Simulation summary

formula  space group  system  experiment  functional  remark  result
InAgPdPt  Pmmm  -  -  SCAN  -  formation energy -0.38 eV/atom
chromium diboride  P63/mmc  -  CrB2 (P6/mmm): volume 7.82 Å³/atom (diffraction)  r²SCAN+rVV10  -  volume 7.7 Å³/atom
ZnPtBa  P63/mmc  +2% uniaxial strain along [11-20]  -  PET-OMat-S (machine-learned potential)  without LO-TO splitting  highest zone-center phonon frequency 161 cm-1
PbSnAu2Ag2O4  C2  -0.5% biaxial strain in the (001) plane  -  r2SCAN  -  computed smallest direct gap 1.201 eV
TiZrSi  P-62m  -  -  LDA  -  computed band gap 0.00 eV
PbZnBeTe3  Cc  -  -  PBEsol  -  static dielectric constant 15.1
ordered AlAs0.4P0.6  R3m  -  -  PET-OMat-S (machine-learned potential)  -  bulk modulus 76 GPa
CoAuCu  P3m1  +3% biaxial strain in the (11-20) plane  -  r²SCAN+rVV10  -  computed band gap 0.00 eV
ZrHf2Sc3P6  C2/m  -  -  PBEsol  -  bulk modulus 126 GPa
Ga3GeCN3  Pm  at 3 GPa  -  r2SCAN  -  lowest optical phonon at the zone centre (negative if imaginary) 142.8 cm⁻¹; mean electronic relative permittivity 5.853; long-wavelength refractive index (mean over directions) 2.419
GaHf2N  P63/mmc  -  -  r2SCAN  without LO-TO splitting  highest zone-center phonon frequency 533 cm-1
BiCdCsBr6  P312  -  -  r²SCAN+D3(BJ)  -  formation energy -1.37 eV/atom
RuGe2Al6  P-62m  -  -  r2SCAN  -  volume 16.4 Å³/atom
Cs5RbAu2Br4  C2  -  -  MACE-MPA-0 (machine-learned potential)  -  volume 47.8 Å³/atom
VTaAsP  Imm2  -  -  PET-OMat-S (machine-learned potential)  -  bulk modulus 172 GPa
CuCo2Hf  P4/mmm  -  -  HSE06  -  computed band gap 0.00 eV
SrAg2PbS4  I-42m  +0.75% uniaxial strain along [100]  -  PET-MAD-S 1.6 (machine-learned potential)  -  lowest optical phonon at the zone centre (negative if imaginary) 52.67 cm⁻¹
MnSb2  I4/mcm  -  -  LDA  without LO-TO splitting  highest zone-center phonon frequency 199 cm-1
SnCuPdZr  F-43m  -  -  HSE06  without LO-TO splitting  highest zone-center phonon frequency 173 cm-1
corundum-type indium sulfide  -  -2% biaxial strain in the (11-20) plane  -  r2SCAN  -  energy relative to the unstrained cell 6.816 meV/atom; mean in-plane stress, positive in tension -2.511 GPa
Cd2Rh2Ge  C2/m  -  -  N12  -  density of states within about 0.4 eV of the Fermi level 0.432 states/eV per atom
VHf3C4  Pm-3m  -  -  PET-OMAD-S (machine-learned potential)  -  lowest optical phonon at the zone centre (negative if imaginary) 123.9 cm⁻¹
RbCsTe  P42/mmc  -  -  HSE06  -  computed band gap 2.43 eV
Hg4ZnS5  I-4m2  -  -  PET-OMAD-S (machine-learned potential)  without LO-TO splitting  highest zone-center phonon frequency 281 cm-1